Computed values

1. CdI2-type silicon(IV) sulfide, -0.5% uniaxial strain along [11-20]: rVV10 V/N 18.6 Å³ per atom; vs measured: unstrained SiS2 (I-42d): volume = 21.34 Å³/atom (diffraction)